Simulation summary

| crystal | space group | case | method | result | observed |
|---|---|---|---|---|---|
| tantalum ruthenium antimonide TaRuSb | F-43m, #216 | - | GGA-PBE | shear modulus (VRH average) 70.64 GPa; E_VRH 187.1 GPa; elastic stiffness c11 268.8 GPa; elastic stiffness c12 131.6 GPa; elastic stiffness c44 72.02 GPa | - |
| MgCd4O5 | R3m | - | SevenNet-l3i5+D3(BJ) (machine-learned potential) | shear modulus (VRH average) 18.94 GPa; E_VRH 53.59 GPa; elastic stiffness c11 132.6 GPa; elastic stiffness c12 83.19 GPa; elastic stiffness c13 86.23 GPa; elastic stiffness c33 177.2 GPa | - |
| thallium scandium telluride TlScTe2 | R-3m, #166 | - | PET-OMat-S (machine-learned potential) | shear modulus (VRH average) 21.47 GPa; E_VRH 52.81 GPa; elastic stiffness c11 58.32 GPa; elastic stiffness c12 16.28 GPa; elastic stiffness c13 21.41 GPa; elastic stiffness c33 59.00 GPa | - |
| vacancy-ordered double perovskite Rb2TeBr6 | - | - | MACE-MPA-0 (machine-learned potential) | shear modulus (VRH average) 4.40 GPa; E_VRH 11.40 GPa; elastic stiffness c11 13.61 GPa; elastic stiffness c12 7.08 GPa; elastic stiffness c44 5.38 GPa; Poisson's ratio (Voigt–Reuss–Hill average) 0.295 | - |
| fcc Co | - | - | MEAM (force field) | shear modulus (VRH average) 88.49 GPa; E_VRH 230.6 GPa; elastic stiffness c11 279.9 GPa; elastic stiffness c12 152.3 GPa; elastic stiffness c44 110.2 GPa; Poisson's ratio (Voigt–Reuss–Hill average) 0.303 | Young's modulus = 199.7 GPa (β (fcc), 298 K), C11 = 225 GPa (298 K), C12 = 160 GPa (298 K), C44 = 92 GPa (298 K), Poisson's ratio = 0.337 (β (fcc), 298 K); Co (P63/mmc): shear modulus = 76.5 GPa |
| Ru-Rh-Ni-Al compound RuRh2Ni3Al6 | Pmm2, #25 | - | SevenNet-0 (machine-learned potential) | shear modulus (VRH average) 39.41 GPa; E_VRH 109.8 GPa | - |
| lithium silver sulfide LiAgS | F-43m, #216 | - | MACE-MPA-0 (machine-learned potential) | shear modulus (VRH average) 15.75 GPa; E_VRH 42.56 GPa; elastic stiffness c11 68.27 GPa; elastic stiffness c12 37.41 GPa; elastic stiffness c44 15.96 GPa; Poisson's ratio (Voigt–Reuss–Hill average) 0.351 | - |
| Hf2GeSiO8 | I-4 | - | MACE-MPA-0 (machine-learned potential) | shear modulus (VRH average) 96.49 GPa; E_VRH 253.0 GPa; elastic stiffness c11 411.2 GPa; elastic stiffness c12 168.2 GPa; elastic stiffness c13 140.2 GPa; elastic stiffness c33 312.1 GPa | - |
| Al4P3Sb | Amm2 | on the lattice of Al4P3As | GGA-PBE | shear modulus (VRH average) 40.82 GPa; E_VRH 106.8 GPa; Poisson's ratio (Voigt–Reuss–Hill average) 0.308; vL (polycrystal) 6.872 km/s; polycrystalline shear wave velocity 3.620 km/s | - |
| calcium zinc oxide CaZnO2 | R3m, #160 | R3m order with 38% unlike pairs | rigid-ion Morse (force field) | shear modulus (VRH average) 64.22 GPa; E_VRH 167.3 GPa; frequency of the highest optical mode at Γ in the computed cell 682.7 cm^-1; configurational energy relative to the ordered R-3m structure containing 25% unlike pairs 1.771 meV per atom; Poisson's ratio (Voigt–Reuss–Hill average) 0.303; vL (polycrystal) 6.693 km/s | - |
| PbGeSi2O8 | C2/m | - | SevenNet-0 (machine-learned potential) | shear modulus (VRH average) 99.24 GPa; E_VRH 260.0 GPa; Poisson's ratio (Voigt–Reuss–Hill average) 0.310; vL (polycrystal) 7.473 km/s; polycrystalline shear wave velocity 3.920 km/s; Debye temperature from elastic constants 607.1 K | - |
| aluminum tantalum niobium oxide Al2TaNbO8 | I-4, #82 | - | SevenNet-l3i5 (machine-learned potential) | shear modulus (VRH average) 49.60 GPa; E_VRH 138.4 GPa; Poisson's ratio (Voigt–Reuss–Hill average) 0.396; vL (polycrystal) 6.724 km/s; polycrystalline shear wave velocity 2.795 km/s; Debye temperature from elastic constants 437.9 K | - |